We ran GGA-PBEsol on GeSi2 (P3m1) (-1% uniaxial strain along [0001]) (remark: without LO-TO splitting) and found that its top zone-centre optical mode is 486 cm^-1.

When trigonal CdZnS2 (P3m1) is calculated with LDA (remark: without LO-TO splitting), the top zone-centre optical mode is 336 cm^-1.

When zinc-blende SiGe (F-43m) (-2.25% biaxial strain in the (001) plane, other dimensions held) is calculated with PET-OMAD-S (machine-learned potential) (remark: without LO-TO splitting), the top zone-centre optical mode is 426 cm^-1. When Si0.5Ge0.5 (diamond-type random alloy, Fd-3m) is measured, the highest zone-centre phonon is 490 cm⁻¹ (film, 300 K, Raman scattering).

When rhombohedral InAlPSb (R3m) (on the lattice of InAlAsSb) is calculated with SevenNet-0 (machine-learned potential) (remark: without LO-TO splitting), the top zone-centre optical mode is 387 cm^-1.